Computed values

Formula, Space group, Case, Method, Remark, Result, expt.
Mg4RhPd2Au, R-3m, -1% uniaxial strain along [0001], HISS+SOC, -, "D(E) averaged from about 0.2 eV below to about 0.2 eV above EF 0.350 states/eV per atom; energy difference ΔE with respect to the unstrained lattice 0.898 meV/atom; σ (uniaxial, tension positive) -1.716 GPa", -
SnGeSeTe, P4mm, P = 3 GPa, DFT (LDA), -, atomic volume 25 Å³ per atom, -
HfZrTa2N4, Pmm2, -, DFT-HSE06, doubtful: it includes the strain energy of another functional's geometry, formation energy -1.5 eV/atom, -
MgRu2Al3, P4/mmm, -, MACE-MPA-0 (machine-learned potential), -, frequency of the lowest Γ-point optical mode (negative values denote imaginary frequencies) 95.60 cm^-1, -
ZnGa2SnN4, I-42m, -, PBEsol0, -, calculated min. direct gap 2.518 eV, -
Sc2NO, C2/m, -, DFT-r2SCAN, -, a 5.463 Å; unit-cell parameter b 3.155 Å; unit-cell parameter c 5.496 Å; crystal density 4.455 g/cm³; nearest-neighbor distance averaged over all atoms 2.218 Å; average distance between O and its 6 nearest neighbours 2.273 Å, -
Cd3Sn2ZnO6, C2, -, DFT-HSE06, -, atomic volume 17 Å³ per atom, -
V2CP2, C2/m, -, HSE06+D3(BJ), -, atomic volume 11 Å³ per atom, -
BaAgSi, P63/mmc, -, DFT-r2SCAN, -, "D(E) averaged from about 0.2 eV below to about 0.2 eV above EF 0.759 states/eV per atom; orientationally averaged unscreened plasma frequency 4.311 eV; unscreened plasma energy in the basal plane 5.139 eV; ħω_p,c 1.712 eV; direction-averaged ρλ 15.89 10⁻¹⁶ Ω m²; bulk resistivity × MFP, basal plane 11.78 10⁻¹⁶ Ω m²", -
elpasolite-type Cs2KAgF6, -, -, HSEsol, "doubtful: a missing or small moment may come from starting with too little spin, or none", calculated band gap 0.0 eV, -
ZrPt2Se3Te3, P3m1, -, HSE06+D3(BJ), -, calculated band gap 0.0 eV, -
InVO4, Cmcm, -, DFT-HSE06, -, calculated min. direct gap 4.663 eV, -
NbCoCuAl, F-43m, -, PET-OMAD-S (machine-learned potential), -, incompressibility 175 GPa, -
C54 TiGe2, -, "biaxial ε∥ = +1%, (100) plane", DFT-HSE06, -, calculated band gap 0.0 eV, "unstrained TiGe2 (Fddd): band gap 0 eV (metallic, no gap)"
3R-CuAlO2, -, -, DFT-PBEsol, without LO-TO splitting, highest Γ-point phonon frequency 753 cm^-1, "highest zone-centre phonon 767 cm⁻¹ (delafossite, powder, Raman spectroscopy)"
ZnIn2Se4, R3m, -, rVV10, -, frequency of the lowest Γ-point optical mode (negative values denote imaginary frequencies) 22.91 cm^-1, -
Ir2PdAl3, P4/mmm, -, PET-OMat-S (machine-learned potential), -, Voigt–Reuss–Hill shear modulus 87.00 GPa; VRH Young's modulus 226.6 GPa; elastic stiffness constant C11 342.5 GPa; elastic stiffness constant C12 107.0 GPa; elastic stiffness constant C13 155.0 GPa; elastic stiffness constant C33 221.5 GPa, -
CsK3Cl4, Cmmm, "biaxial ε∥ = +3%, (010) plane", r²SCAN+D4, -, atomic volume 36 Å³ per atom, -
HfPd2In, Fm-3m, -, RPA@r²SCAN, -, formation energy -0.7 eV/atom, -
Ni2P, Fm-3m, -, DFT-HSE06, without LO-TO splitting, highest Γ-point phonon frequency 361 cm^-1, -
KNaCdSiS2Se2, P1, -, DFT-PBEsol, -, frequency of the lowest Γ-point optical mode (negative values denote imaginary frequencies) 56.70 cm^-1; direction-averaged optical dielectric constant 5.330; long-wavelength index of refraction (isotropic average) 2.309, -
CsSnTeS2, P1, -, DFT-PBEsol, -, formation energy -0.6 eV/atom, -
Ti2N2O, Cmc21, -, DFT-r2SCAN, without LO-TO splitting, highest Γ-point phonon frequency 880 cm^-1, -
HfPtNiZn, Imm2, -, HSE12s, -, atomic volume 15 Å³ per atom, -
TiPt4Al, Cmmm, +1% biaxial strain in the (001) plane, EAM (force field), doubtful: it relaxed to a cell whose proportions differ from the given one's by over 8%, frequency of the lowest Γ-point optical mode (negative values denote imaginary frequencies) 72.57 cm^-1, -
YAu2Tl, Fm-3m, -, SCAN, -, D(E) averaged from about 0.2 eV below to about 0.2 eV above EF 0.414 states/eV per atom; Fermi-surface average of vF 9.090 10⁵ m/s, -
YScAl2O6, R-3, -, DFT-PBEsol, -, elastic stiffness constant C33 254.7 GPa; elastic stiffness constant C44 65.49 GPa; largest normal-mode wavenumber at the simulation cell's Brillouin-zone center 680.3 cm^-1; mixing energy relative to YSc3O6 and YAl3O6 in the R-3 structure -1.527 meV/atom; VRH Poisson's ratio 0.271; longitudinal wave velocity of the polycrystalline aggregate 8.335 km/s, -
Pt2SeS, Fmmm, -, DFT-r2SCAN, -, crystal density 10.33 g/cm³; nearest-neighbor distance averaged over all atoms 2.365 Å; a 7.160 Å; unit-cell parameter b 7.163 Å; unit-cell parameter c 12.56 Å; average distance between S and its 4 nearest neighbours 2.355 Å, -
ZnTiO3, Cmc21, under uniaxial strain of -1.5% in the [010] direction, OFR2, -, calculated band gap 2.6 eV, unstrained ZnTiO3 (R-3): band gap 3.1 eV
TaNi6Ga, P-6m2, -, DFT-PBEsol, -, frequency of the lowest Γ-point optical mode (negative values denote imaginary frequencies) 105.0 cm^-1; phonon-limited basal-plane resistivity at 300 K 52.55 μΩ cm; phonon contribution to the c-axis resistivity at 300 K 17.33 μΩ cm; electron-phonon mass enhancement parameter λ 0.183; electron mean free path λ (300 K) 8.324 nm, -
BaPdInZn2, I4mm, using the BaPdInSn2 cell parameters, DFT-r2SCAN, -, product of resistivity and electron mean free path along the c direction 30.95 10⁻¹⁶ Ω m², -
AcSBr, P4/nmm, under uniaxial strain of +1.2% in the [001] direction, vdW-DF2, -, "energy difference ΔE with respect to the unstrained lattice 0.942 meV/atom; σ (uniaxial, tension positive) 0.802 GPa", -